| formula | space group | system | theory | computed band gap [eV] | observed |
|---|---|---|---|---|---|
| BiSbTe3 | - | atomically thin sheet, biaxial in-plane strain ε = +1% | HSE06@PBE | 1.14 | - |
| ε-FeSi-type nickel monosilicide | - | under biaxial strain of -1% in the (001) plane | DFT (PBE) | 0.00 | unstrained NiSi (Pnma): band gap 0 eV (a metal, no gap) |
| aluminum antimonide | - | - | DFT (PBE) | 1.24 | band gap 1.6 eV (zincblende, 0 K) |
| NaCaI3 | Pnma | - | DFT (PBE) | 3.53 | - |
| ordered SnS1.5Se0.5 | Cm | - | HSE06@PBE | 1.28 | - |
| HfReS2Se2 | P-6m2 | - | DFT (r2SCAN) | 0.00 | - |
| ZrVCN | P4/mmm | in the ZrNbCN lattice | hybrid DFT (HSE06) | 0.00 | - |
| SrAl2SnO6 | I-42m | - | PBE0@PBE | 3.13 | - |
| SrCa2F6 | I4/mmm | -1.5% uniaxial deformation along [100] | HSE06@PBE | 9.26 | - |
| GaAl2As2P | Cm | +1.2% uniaxial deformation along [100] | DFT (LDA) | 1.31 | - |
| LiI | Fm-3m | - | GW (G₀W₀@PBE) | 6.15 | band gap 6.1 eV (rock salt, mostly low-temperature values) |
| LaNbO4 | I41/a | +1.5% shear strain between [110] and [001] | DFT (PBE) | 4.13 | unstrained LaNbO4 (monoclinic fergusonite, C2/c): band gap 4.35 eV (powder, UV-vis diffuse reflectance) |
| ordered Ga1.5Al0.5O3 | R3 | - | DFT (PBE) | 3.35 | Ga1.5Al0.5O3 (alloy, monoclinic beta, C2/m): band gap 5.15 eV (film, XPS energy loss onset) |
| SnS2 | Fd-3m | - | PW91 | 1.17 | SnS2 (P-3m1): band gap 2.2 eV (n-type) |
| MoWO6 | Amm2 | - | HSE06@PBE | 2.99 | - |
| ordered AlAs0.875Sb0.125 | Pm | -1.2% uniaxial deformation along [010] | HSEsol | 1.78 | - |
| Fe3Ni5 | Pmm2 | +1% biaxial strain in the (001) plane | DFT (PBEsol) | 0.00 | - |
| TiSi2O6 | C2 | - | DFT (r2SCAN) | 4.77 | - |
| HfNbTi2Si4 | Pmmm | at 10 GPa | DFT (PBE) | 0.00 | - |
| ordered Hf0.5Zr0.5Se2 | I4_1/a | - | HSE06@PBE | 1.50 | - |
| LiCaP | P-62m | +2% biaxial strain parallel to (0001), zero out-of-plane strain | GW (G₀W₀@PBE) | 2.57 | - |
| Cu2In2SnSb | P-4m2 | - | DFT (PBE) | 0.00 | - |
| Sr2ZrPbO6 | P4mm | - | GW (G₀W₀@PBEsol) | 1.61 | - |
| MgCd2S3 | P3m1 | - | DFT (PBEsol) | 1.37 | - |